Calculated properties

compound & space group & theory & volume [Å³/atom] & experiment \\
\hline
Li$_{2}$MnF$_{4}$ & P4$_{1}$22, no. 91 & r2SCAN+U & 10.9 & - \\
Sr5CaAs4 & Fdd2 & r2SCAN+rVV10 & 31.3 & - \\
K$_{4}$TaNb$_{3}$O$_{8}$F$_{8}$ & P2/c, no. 13 & r2SCANh & 15.4 & - \\
Tc$_{7}$Ni & P-3m1, no. 164 & r2SCAN & 13.8 & - \\
Ag$_{2}$Mg$_{2}$Fe(AsO$_{4}$)$_{3}$ & C2/c, no. 15 & r2SCAN+U & 11.9 & - \\
TlIr$_{3}$Sb$_{2}$Te$_{6}$ & C2/m, no. 12 & r2SCAN & 28.4 & - \\
Sc$_{3}$ZnAl$_{7}$Ge & Cmcm, no. 63 & r2SCAN & 17.1 & - \\
U$_{4}$PdGa$_{12}$ & Im-3m, no. 229 & r2SCAN & 18.8 & - \\
TaNb$_{2}$N$_{4}$ & P4/mmm, no. 123 & r2SCAN & 11.2 & - \\
EuTiO3 & Pm-3m & r2SCAN & 11.8 & volume = 11.91 Å³/atom (diffraction) \\
scandium zirconate & R3, no. 146 & r2SCAN & 11.6 & - \\
Y$_{2}$H$_{3}$F & Pn-3m, no. 224 & r2SCAN & 12.4 & - \\
GaSbTe & R-3m, no. 166 & r2SCAN+rVV10 & 32.1 & - \\
Li$_{4}$LuSc$_{3}$C$_{2}$O$_{4}$ & C2/m, no. 12 & r2SCAN & 10.7 & - \\
Sc$_{2}$AlB$_{6}$ & P6/mmm, no. 191 & r2SCAN & 9.4 & - \\
Nb2MnCo2NiSb3 & Imm2 & r2SCAN & 17.4 & - \\